| formula | symmetry | case | method | remark | result | experiment |
|---|---|---|---|---|---|---|
| ZrVS2Se2 | P-6m2, #187 | - | HSEsol | - | maximum atom-resolved spin moment 1.353 μ_B | - |
| LiCrTe2 | P-3m1, #164 | parallel (FM) spin order | r²SCAN | - | maximum atom-resolved spin moment 3.036 μ_B | LiCrTe2 (P-3m1): ordered moment = 2.36 μB (for Cr, 4 K, neutron powder diffraction) |
| Gd3Fe5O12 | Ia-3d, #230 | - | GGA-PBEsol | - | maximum atom-resolved spin moment 6.894 μ_B; Poisson's ratio from the Hill-averaged bulk and shear moduli 0.329; vL (polycrystal) 6.190 km s⁻¹; isotropic aggregate VS 3.125 km s⁻¹; Debye temperature from elastic wave velocities 462.9 K | Debye temperature = 491 K (from elastic constants) |
| nickel(II) oxide | R-3m, #166 | uniaxially strained by +0.75% along [1-100] | r²SCAN | - | maximum atom-resolved spin moment 1.558 μ_B; E(ε) − E(0) 0.335 meV atom⁻¹; tension-positive uniaxial stress 1.820 GPa | unstrained NiO (NaCl type, rhombohedrally distorted, R-3m): ordered moment = 1.8 μB (for Ni) |
| SmHO2 | P2_1/m, #11 | - | r²SCAN | - | maximum atom-resolved spin moment 4.845 μ_B | - |
| BiGa2FeO6 | R3, #146 | - | PBEsol+SOC | not the ground state | maximum atom-resolved spin moment 3.938 μ_B; maximum absolute site-resolved orbital moment m_orb 0.025 μ_B | - |
| CsMoSO6 | P312, #149 | - | LAK | - | maximum atom-resolved spin moment 0.826 μ_B | - |
| β-O | R-3m | at 0.5 GPa | TPSSh | - | maximum atom-resolved spin moment 0.811 μ_B | - |
| HoBi2O4Cl | P4/mmm, #123 | - | GGA-PBEsol | - | maximum atom-resolved spin moment 3.855 μ_B | - |
| InFeB2O6 | R-3, #148 | parallel (FM) spin order | r²SCAN | - | maximum atom-resolved spin moment 4.155 μ_B | - |
| GdCdAsO | P4/nmm, #129 | -2.4% isotropic strain within the (001) plane | r²SCAN | - | maximum atom-resolved spin moment 6.752 μ_B; E(ε) − E(0) 13.15 meV atom⁻¹; mean biaxial stress (tension positive) -4.657 GPa | - |
| NaCrHfTe4 | Cm, #8 | - | r²SCAN | - | maximum atom-resolved spin moment 3.293 μ_B | - |
| ludlockite PbFe4As10O22 | - | +1% isotropic strain within the (001) plane | r²SCAN | not the ground state | maximum atom-resolved spin moment 4.084 μ_B | - |
| PbCo2F6 | P-31m, #162 | - | r²SCAN | - | maximum atom-resolved spin moment 2.759 μ_B | - |
| PuGe2 | C2/c | +2.25% uniaxial strain along [001] | optB86b-vdW+SOC | - | maximum atom-resolved spin moment 4.643 μ_B; maximum absolute site-resolved orbital moment m_orb 2.391 μ_B | - |
| CrAlF6 | Fm-3m, #225 | - | HISS | - | maximum atom-resolved spin moment 2.583 μ_B | - |
| BaCrF6 | R-3m, #166 | FM | HSEsol | - | maximum atom-resolved spin moment 2.008 μ_B | - |
| wolframite-type manganese molybdate | P2/c, #13 | -0.75% isotropic strain within the (001) plane | MS-PBEl | - | maximum atom-resolved spin moment 4.397 μ_B; E(ε) − E(0) 0.854 meV atom⁻¹; mean biaxial stress (tension positive) -0.889 GPa | - |
| Ca2Co2CuO5 | Amm2, #38 | - | r²SCAN | - | maximum atom-resolved spin moment 2.332 μ_B | - |
| Cs2UI6 | Fm-3m, #225 | - | MS-B86bl | - | maximum atom-resolved spin moment 2.218 μ_B | - |
| SrB2MnO6 | R-3, #148 | uud spin arrangement | r²SCAN | - | maximum atom-resolved spin moment 2.643 μ_B; E − E(FM start) 10.68 meV per Mn atom | - |
| γ-manganese(II) sulfide | - | AFM ↑↓↑↓ | HSE12s | - | maximum atom-resolved spin moment 4.526 μ_B | MnS (wurtzite, P63mc): ordered moment = 5 μB (for Mn) |
| FeGaI6 | Cm | at 2 GPa | HSE06+D3 | - | maximum atom-resolved spin moment 3.791 μ_B | - |
| chromium diboride | Cmmm, #65 | up-up-down-down spin configuration | LDA | - | maximum atom-resolved spin moment 0.976 μ_B | CrB2 (hexagonal C32 (AlB2-type), P6/mmm): ordered moment = 0.5 μB (single crystal, for Cr, neutron scattering) |